rhombohedral samarium / PBE / atomic volume 34.0 Å^3/atom [expt.: volume = 33.12 Å³/atom (diffraction)]
Mn3Al2Si3O12 (Ia-3d, No. 230) / r2SCAN+U, at 300 K with vibrations / atomic volume 9.9 Å^3/atom [expt.: volume = 9.77 Å³/atom (103 K, diffraction)]
diamond cubic Si (Fd-3m) / vdW-DF2 / atomic volume 21.2 Å^3/atom [expt.: volume = 20.02 Å³/atom (298 K, diffraction)]
demicheleite-(Br) (bismuth sulfobromide) / revTPSS / atomic volume 27.9 Å^3/atom [expt.: volume = 26.00 Å³/atom (diffraction)]